DFT results

At the r²SCAN+D3(BJ) level, C6H10N4O (P-1) (under 1 GPa pressure) shows a V/N of 8.6 Å^3/atom. Experimentally, C6H10N4O (P-1) at ambient pressure has a volume of 10.34 Å³/atom (123 K, diffraction). At the DFT-PBEsol level, K2PdH3Cl (Amm2) (remark: doubtful) shows an electron effective mass m* of 0.50 m_e. At the hybrid DFT (HSE06) level, cubic calcium difluoride ((110)-plane biaxial strain: +3%) shows an electron effective mass m* of 0.55 m_e. According to hybrid DFT (HSE06), the sodium indium hafnium fluoride NaInHfF6 (P312) ((10-10)-plane biaxial strain: +2%) has a V/N of 19.6 Å^3/atom.